Computed values

MgGeN<sub>2</sub> (magnesium germanium nitride) in P3m1, #156 / PBEsol / bulk modulus B 140 GPa
ordered Sn<sub>0.5</sub>Si<sub>0.5</sub>O<sub>2</sub> in Cmmm, #65, neutral Sn on the Si site (SnSi), under +1.5% of biaxial strain in the (010) plane ({110} on the underlying tetragonal axes), 24-atom cell, from the pure elements / MACE-MPA-0 (machine-learned potential) / formation energy 2.71 eV
ordered Ba<sub>0.5</sub>Sr<sub>0.5</sub>Zr<sub>0.5</sub>Ti<sub>0.5</sub>O<sub>3</sub> in F-43m, #216 / HSE06 (remark: doubtful: it includes the strain energy of another functional's geometry) / mixing energy relative to Ba<sub>2</sub>ZrTiO<sub>6</sub> and Sr<sub>2</sub>ZrTiO<sub>6</sub> in the Fm-3m structure 3.992 meV/atom
WS<sub>2</sub> (tungsten disulfide), neutral S on the W site (SW) in a sheet, 36-atom cell / HSEsol / ionization potential (IP) 5.63 eV
MgHfO3 in R3c / SevenNet-l3i5 (machine-learned potential) / formation energy -3.19 eV atom⁻¹
ferroelectric lithium tantalate / r²SCAN / Voigt–Reuss–Hill shear modulus 92.92 GPa / VRH Young's modulus 226.3 GPa / elastic tensor component C<sub>11</sub> 241.4 GPa / elastic tensor component C<sub>12</sub> 53.26 GPa / elastic tensor component C<sub>13</sub> 84.87 GPa / elastic tensor component C<sub>33</sub> 285.1 GPa; vs lab value: shear modulus 92.02 GPa (trigonal, 298 K, Hill average of measured adiabatic single-crystal elastic constants), Young's modulus 200 GPa (approximate value), C11 230 GPa, C12 46.43 GPa (296 K, ultrasonic velocities), C13 80 GPa (single crystal, 298 K, constant field), C33 277 GPa (trigonal, single crystal)
ZnCdSn2O6 in Cm / SCAN / electron effective mass 0.21 m₀
ordered AlTa<sub>0.25</sub>Nb<sub>0.75</sub>O<sub>4</sub> in Immm, #71, neutral Nb on the Al site (NbAl) (site 2 of 2), 24-atom cell, from the pure elements / PET-OMat-S (machine-learned potential) / formation energy 1.49 eV